formula	space group	theory	result	observed
In4Se3	Pnnm	PBE	a-axis length 12.556 Å; b 15.687 Å; cell parameter along the c axis 4.175 Å	a = 15.297, b = 12.308, c = 4.081 Å (orthorhombic layered, X-ray diffraction, on the paper's own axes)
Ag5IO6	R-3c	SCAN	a-axis length 5.886 Å; cell parameter along the c axis 32.511 Å	a = 5.937, c = 32.147 Å (diffraction)
rock salt SrSe	-	revPBE	a-axis length 6.362 Å	a = 6.23 Å (cF8)
Sr2CuO2Cl2	I4/mmm	PBEsol	a-axis length 3.924 Å; cell parameter along the c axis 15.593 Å	a = 3.972, c = 15.613 Å (K2NiF4-type body-centred tetragonal, 300 K, neutron diffraction)
In4Te3	Pnnm	PBEsol	a-axis length 12.692 Å; b 15.378 Å; cell parameter along the c axis 4.466 Å	a = 12.756, b = 15.63, c = 4.441 Å (diffraction, on the paper's own axes)
CaAlSiN3	Cc	PBEsol	a-axis length 9.861 Å; b 5.651 Å; cell parameter along the c axis 5.032 Å; β 90.13 deg	-
CeRhAs	Pnma	MS2	a-axis length 7.060 Å; b 4.330 Å; cell parameter along the c axis 7.412 Å	a = 7.535, b = 4.308, c = 7.365 Å (on the paper's own axes)
YAuGe	P63mc	rVV10	a-axis length 4.516 Å; cell parameter along the c axis 7.376 Å	a = 4.41, c = 7.309 Å (diffraction)